{"compound": "Mg4InNbO8", "space_group": "F-43m", "method": "PET-MAD-S 1.6 (machine-learned potential)", "cell volume per atom [Å^3/atom]": 11.4}
{"compound": "VPt", "space_group": "P4/mmm", "method": "optB86b-vdW", "cell volume per atom [Å^3/atom]": 14.0, "experimental value": "volume 14.08 Å³/atom (diffraction)"}
{"compound": "Ga2Al2As3Sb", "space_group": "Fmm2", "method": "WC", "cell volume per atom [Å^3/atom]": 24.6}
{"compound": "rocksalt calcium telluride", "system": "+4.5% isotropic strain within the (110) plane", "method": "OFR2", "cell volume per atom [Å^3/atom]": 33.2, "experimental value": "unstrained CaTe (Fm-3m): volume 31.93 Å³/atom (diffraction)"}
{"compound": "HgAlTeI", "space_group": "P3m1", "method": "r²SCAN", "cell volume per atom [Å^3/atom]": 37.5}
{"compound": "MgAl2GeN4", "space_group": "I-42m", "system": "+1.5% isotropic strain within the (100) plane", "method": "SevenNet-0 (machine-learned potential)", "cell volume per atom [Å^3/atom]": 11.5}
{"compound": "Li2TlAsO4", "space_group": "I-42m", "method": "SevenNet-0 (machine-learned potential)", "cell volume per atom [Å^3/atom]": 14.1}
{"compound": "Ba2AgCuTe2F2", "space_group": "P-4m2", "method": "SevenNet-l3i5 (machine-learned potential)", "cell volume per atom [Å^3/atom]": 24.7}
{"compound": "NiPbF6", "space_group": "R-3", "method": "GGA-PBEsol", "cell volume per atom [Å^3/atom]": 13.6, "experimental value": "volume 13.71 Å³/atom (diffraction)"}
{"compound": "cadmium bromide", "space_group": "P3m1", "method": "r²SCAN+D3(BJ)-ATM", "cell volume per atom [Å^3/atom]": 29.2}
{"compound": "zabuyelite (Li2CO3)", "space_group": "C2/c", "method": "GGA-PBEsol", "cell volume per atom [Å^3/atom]": 9.7, "experimental value": "volume 9.88 Å³/atom (diffraction)"}
{"compound": "Ni5Au", "space_group": "P4/mmm", "method": "r²SCAN+rVV10", "cell volume per atom [Å^3/atom]": 11.7}
{"compound": "LaNiO2", "space_group": "P4/mmm", "method": "HSEsol", "remark": "doubtful", "cell volume per atom [Å^3/atom]": 12.8}
{"compound": "ZrCoAs", "space_group": "F-43m", "system": "+1.2% biaxial strain in the (001) plane", "method": "r²SCAN", "cell volume per atom [Å^3/atom]": 16.6}
{"compound": "MgTlBiCl6", "space_group": "P312", "system": "-2.4% biaxial strain in the (11-20) plane", "method": "GGA-PBEsol", "cell volume per atom [Å^3/atom]": 29.6}
{"compound": "ordered ZnS0.6Te0.4", "space_group": "C2", "method": "Stillinger-Weber (force field)", "cell volume per atom [Å^3/atom]": 23.3}